Simulation summary

When InPS4 (I-4) is measured, a = 5.59 Å (tetragonal).
Q: What does HSE give for InPS4 (I-4)?
A: The unit cell dimension a is 5.789 Å and the c is 9.104 Å.

In experiments on CdCr2Se4 (Fd-3m), a = 10.745 Å (spinel).
Q: What does GGA-PBEsol give for spinel cadmium selenochromite?
A: The unit cell dimension a is 10.685 Å.

In the lab, Pd(IO3)2 (Pbca) shows a = 5.839, b = 6.037, c = 15.071 Å (293 K, diffraction, on the paper's own axes).
Task: estimate the r2SCAN0 result for Pd(IO3)2 (Pbca).
Answer: unit cell dimension a 5.964 Å, lattice parameter b 6.095 Å and c 14.834 Å

Experiment gives Mo3Al (Pm-3n) a = 4.95 Å (A15).
Q: What does OFR2 give for A15 Mo3Al (Pm-3n)?
A: The unit cell dimension a is 4.929 Å.

Task: estimate the vdW-DF-cx result for YCd4O(BO3)3 (Cm).
Answer: unit cell dimension a 7.915 Å, lattice parameter b 15.711 Å, c 3.481 Å and angle β between lattice vectors a and c 99.65 °

Experimentally, CaMoO4 (I41/a) has a = 5.223, c = 11.43 Å (scheelite type).
Q: What does revPBE give for powellite (calcium molybdenum oxide)?
A: The unit cell dimension a is 5.343 Å and the c is 11.781 Å.

When Ru2TiGe (Fm-3m) is measured, a = 6.034 Å (polycrystal, 300 K, powder X-ray diffraction).
Task: estimate the r2SCAN+rVV10 result for Ru2TiGe (Fm-3m).
Answer: unit cell dimension a 6.024 Å

When GaNb4S8 (F-43m) is measured, a = 10.02 Å (X-ray diffraction).
Q: What does r2SCAN+D4 give for GaNb4S8 (F-43m)?
A: The unit cell dimension a is 9.995 Å.